- Na3Sn2ClF6 (R-3c): PBE0 calculated minimum vertical gap between the valence and conduction bands 5.29 eV
- olivine magnesium orthosilicate: BEEF-vdW single-crystal elastic constant C33 298 GPa, single-crystal elastic constant C44 75.6 GPa, single-crystal elastic constant C66 62.1 GPa
- Ca2MgSi2O7 (P-421m): r²SCAN aggregate shear modulus 40.5 GPa, isotropic Young's modulus 107 GPa, isotropic Poisson's ratio 0.317, single-crystal elastic constant C11 158 GPa, single-crystal elastic constant C12 88.9 GPa, single-crystal elastic constant C13 54.3 GPa; vs experimental value: C11 175 GPa (295 K, piezoelectric resonance), C13 66 GPa (295 K, piezoelectric resonance)
- 1T-platinum(IV) sulfide (P3̄m1): RPBE (remark: it relaxed far from the starting structure; the highest of several in any direction) zone-center LO phonon frequency 313 cm⁻¹